Task: estimate the hybrid DFT (HSE06) result for Hg2Pb2S3Te [Pmmm].
Answer: DOS within ~0.2 eV of EF 0.154 states/eV per atom

Task: estimate the DFT-PBEsol result for Co6SiSb [P4/mmm] (uniaxial strain ∥ [001]: -2.25%).
Answer: atomic volume 11.1 Å³/atom

Task: estimate the rev-vdW-DF2 result for TiPo [P63/mmc].
Answer: mean Fermi velocity ⟨vF⟩ 1.237 10⁵ m/s

Q: What does PET-OMat-S (machine-learned potential) give for ZnRu9Fe2 [P4/mmm]?
A: The lowest q = 0 optical phonon frequency ν_opt (minus sign if imaginary) is 83.12 cm⁻¹.

Task: estimate the hybrid DFT (HSE06) result for MnPtAu2 [P4/mmm] (remark: not the ground state; doubtful: it includes the strain energy of another functional's geometry).
Answer: formation energy -0.41 eV per atom

Q: What does PET-MAD-S 1.6 (machine-learned potential) give for GaIn2P2As [Cm]?
A: The formation energy is -0.40 eV per atom.

Task: estimate the r2SCAN+D3(BJ) result for W2TaS6 [Cm] (uniaxial strain ∥ [010]: +1.6%).
Answer: lattice parameter a 12.24 Å, unit-cell edge length b 3.281 Å, unit-cell parameter c 9.608 Å, density ρ 7.400 g/cm³, average nearest-neighbor distance 2.412 Å and shortest Ta nearest-neighbour distance 2.444 Å

Task: estimate the HSE06+D3(BJ) result for VH4 [C2/c] (on the lattice of SnH4).
Answer: maximum atom-resolved spin moment 1.186 Bohr magnetons

Task: estimate the r2SCAN+SOC result for ZnNaCs2F6 [Fm-3m] ((111) plane strained biaxially by -1%).
Answer: energy relative to the unstrained structure 0.830 meV atom⁻¹ and mean in-plane normal stress in the tension-positive convention -0.867 GPa

Q: What does DFT-PBEsol give for Zr6Cr [R-3]?
A: The DOS within ~0.2 eV of EF is 1.272 states/eV per atom.

Task: estimate the DFT (r2SCAN) result for Pt4CoFe3 [P4/mmm].
Answer: net spin moment 1.60 μB/atom

Q: What does PET-OMat-S+D3(BJ) (machine-learned potential) give for C5H5BrClN [Pca21] (at 1 GPa)?
A: The atomic volume is 11.7 Å³/atom.
Experimentally, C5H5BrClN (Pca21) at ambient pressure has a volume of 12.89 Å³/atom (297 K, diffraction).

Task: estimate the DFT (r2SCAN) result for Cs3TeO4F [I4/mcm].
Answer: polycrystalline shear modulus in the Voigt-Reuss-Hill approximation 12.78 GPa, E_Hill 32.56 GPa, elastic stiffness constant C11 36.84 GPa, elastic stiffness constant C12 13.12 GPa and elastic stiffness constant C13 19.18 GPa

Q: What does GFN1-xTB (tight binding) give for 1T-NbS2?
A: The DOS within ~0.2 eV of EF is 1.106 states/eV per atom, the mean Fermi velocity ⟨vF⟩ is 2.082 10⁵ m/s, the polycrystalline shear modulus in the Voigt-Reuss-Hill approximation is 32.76 GPa, the E_Hill is 86.44 GPa, the energy difference ΔE with respect to the R3m phase is 18.53 meV atom⁻¹ and the νH is 0.319.

Task: estimate the MACE-MPA-0 (machine-learned potential) result for LaAu2Cd2 [I4/mmm].
Answer: formation energy -0.54 eV per atom

Task: estimate the GLLB-SC result for CTe2 [Pbcn] (at 0.5 GPa).
Answer: reciprocal of the direction-averaged inverse hole effective mass 0.372 m₀